Computed values

antimony(III,V) oxide (SbO$_{2}$) (I4$_{1}$/amd, tetragonal) / MS2 (remark: doubtful: it includes the strain energy of another functional's geometry) / energy per atom referenced to the C2/c structure 252.4 meV atom⁻¹
W2IrAg (Pmm2), at 12 GPa / DFT (PBE) / mean density of states in a window of roughly ±0.2 eV centred on E$_{F}$ 0.641 states/eV per atom / ⟨v$_{F}$⟩ 3.991 10⁵ m/s
Ba$_{2}$ZrTiO$_{6}$ (barium zirconium titanium oxide) (P4/mmm, tetragonal) / DFT (PBEsol) / theoretical lowest direct bandgap 1.981 eV
BiSb$_{3}$Se$_{6}$, two-dimensional structure / r2SCAN+rVV10 / ionisation energy 5.6 eV
Ge$_{3}$Si$_{3}$N$_{8}$ (Pm, monoclinic), -3% uniaxial strain along [001], other dimensions held / DFT (PBEsol) (remark: doubtful) / strain-induced change in total energy 11.10 meV atom⁻¹
B$_{7}$N$_{6}$P (I$\bar{4}$m2, tetragonal), +2.25% biaxial strain in the (001) plane / DFT (PBEsol) / average volume per atom 7 Å³ per atom
intermetallic Fe$_{2}$PtNi$_{5}$ (P4/mmm, tetragonal) / SevenNet-l3i5 (machine-learned potential) (remark: without LO-TO splitting) / highest Γ-point phonon frequency 252 cm-1
ilmenite-type magnesium metastannate (R$\bar{3}$, rhombohedral), at 2.5 GPa / DFT (PBEsol) / average volume per atom 11 Å³ per atom
sodium peroxide (NaO) (Immm, orthorhombic) / r2SCAN meta-GGA / average volume per atom 13 Å³ per atom; vs experiment: NaO (P-62m): volume 12.40 Å³/atom (diffraction)
β-Si3N4 (P63/m), at 15 GPa / r2SCAN meta-GGA / volumetric change -5.190 %
AgLaNCl (R3m, rhombohedral), +2% biaxial strain in the (0001) plane / DFT-LDA / average volume per atom 20 Å³ per atom
hcp elemental silver, started as hcp / r2SCAN meta-GGA / v$_{L}$ (polycrystal) 3.787 km/s / transverse wave speed c$_{T}$ in a polycrystalline solid 1.732 km/s / Θ$_{D}$ (elastic) 224.6 K; vs experiment: Ag (Fm-3m): longitudinal speed of sound 3650 m/s (298 K), transverse speed of sound 1.59 km/s (293 K, isotropic solid), Debye temperature 225 K (bulk)